Computed values

Task: estimate the PBEsol result for WPt5 (P-62m) (under 4.5 GPa) (remark: without LO-TO splitting).
Answer: highest-frequency Γ mode without LO–TO splitting 195 1/cm

Q: What does PBEsol give for BaIn2Ga2 (I4/mmm) (under 6 GPa) (remark: without LO-TO splitting)?
A: The highest-frequency Γ mode without LO–TO splitting is 254 1/cm.

Q: What does PBEsol give for Au2SbAsS4 (P1) (under biaxial strain of -2% in the (010) plane) (remark: without LO-TO splitting)?
A: The highest-frequency Γ mode without LO–TO splitting is 404 1/cm.

Q: What does PET-MAD-S 1.6 (machine-learned potential) give for Sc2As (P4/nmm) (remark: without LO-TO splitting)?
A: The highest-frequency Γ mode without LO–TO splitting is 302 1/cm.

Q: What does PBEsol give for ZrAgZn2 (Fm-3m) (remark: without LO-TO splitting)?
A: The highest-frequency Γ mode without LO–TO splitting is 214 1/cm.

Task: estimate the SevenNet-l3i5 (machine-learned potential) result for Ca2NiAuN (P4/mmm) (remark: without LO-TO splitting).
Answer: highest-frequency Γ mode without LO–TO splitting 685 1/cm

Q: What does r2SCAN give for Ag2H6N2IBr (Pm) (remark: without LO-TO splitting)?
A: The highest-frequency Γ mode without LO–TO splitting is 3510 1/cm.

Q: What does PBEsol give for Mg4ZnS2Se3 (Imm2) (under biaxial strain of -0.75% in the (001) plane) (remark: without LO-TO splitting)?
A: The highest-frequency Γ mode without LO–TO splitting is 365 1/cm.

Q: What does PBEsol give for lutetium tantalate (LuTaO4) (P2/c) ([010] axis strained by +2.4%, remaining dimensions unchanged) (remark: without LO-TO splitting)?
A: The highest-frequency Γ mode without LO–TO splitting is 801 1/cm.

Task: estimate the SevenNet-0 (machine-learned potential) result for InYO2 (P6_3/mmc) (keeping the InBiO2 lattice) (remark: without LO-TO splitting).
Answer: highest-frequency Γ mode without LO–TO splitting 411 1/cm

Task: estimate the SevenNet-0 (machine-learned potential) result for CrMo2Ru6Si3 (Immm) (remark: without LO-TO splitting).
Answer: highest-frequency Γ mode without LO–TO splitting 241 1/cm

Q: What does PET-MAD-S 1.6 (machine-learned potential) give for Cu2HgGeTe2SSe (Cm) (ε_[001] = +2.4%, uniaxial) (remark: without LO-TO splitting)?
A: The highest-frequency Γ mode without LO–TO splitting is 288 1/cm.

Task: estimate the HSE06+D3 result for C2HgN2S2 (P2_1/c) (keeping the C2HgN2Se2 lattice) (remark: without LO-TO splitting).
Answer: highest-frequency Γ mode without LO–TO splitting 2280 1/cm
In experiments on unstrained C2HgN2S2 (C2/m), the highest zone-centre phonon is 2112 cm⁻¹ (Raman spectroscopy).

Task: estimate the PBEsol result for BaMg2O3 (P-3m1) (remark: without LO-TO splitting).
Answer: highest-frequency Γ mode without LO–TO splitting 553 1/cm

Q: What does PBEsol give for Mg2C (Fm-3m) (+0.75% biaxial strain in the (110) plane) (remark: without LO-TO splitting)?
A: The highest-frequency Γ mode without LO–TO splitting is 407 1/cm.

Task: estimate the r2SCAN result for LiCuO (I4/mmm) (remark: without LO-TO splitting).
Answer: highest-frequency Γ mode without LO–TO splitting 627 1/cm

Q: What does r2SCAN give for CuYTe2 (R3m) (remark: without LO-TO splitting)?
A: The highest-frequency Γ mode without LO–TO splitting is 225 1/cm.

Q: What does PBEsol give for SrCd2O3 (Immm) (remark: without LO-TO splitting)?
A: The highest-frequency Γ mode without LO–TO splitting is 553 1/cm.

Task: estimate the PET-MAD-S 1.6 (machine-learned potential) result for InAlSe3 (Cc) (remark: without LO-TO splitting).
Answer: highest-frequency Γ mode without LO–TO splitting 404 1/cm

Task: estimate the PBEsol result for NaAgLiSb (P6_3mc) (under biaxial strain of -1% in the (0001) plane) (remark: without LO-TO splitting).
Answer: highest-frequency Γ mode without LO–TO splitting 349 1/cm

Task: estimate the GFN1-xTB (tight binding) result for Pb6CdSe7 (I4/mmm) (remark: without LO-TO splitting).
Answer: highest-frequency Γ mode without LO–TO splitting 169 1/cm

Task: estimate the r2SCAN result for Cu2Al (I4/mmm) (keeping the Au2Al lattice) (remark: without LO-TO splitting).
Answer: highest-frequency Γ mode without LO–TO splitting 148 1/cm

Q: What does MACE-MPA-0 (machine-learned potential) give for AgMgCuSe2 (P2/c) (remark: without LO-TO splitting)?
A: The highest-frequency Γ mode without LO–TO splitting is 284 1/cm.

Task: estimate the r2SCAN+D3(BJ) result for ScHAt2 (P63/mmc) (remark: without LO-TO splitting).
Answer: highest-frequency Γ mode without LO–TO splitting 879 1/cm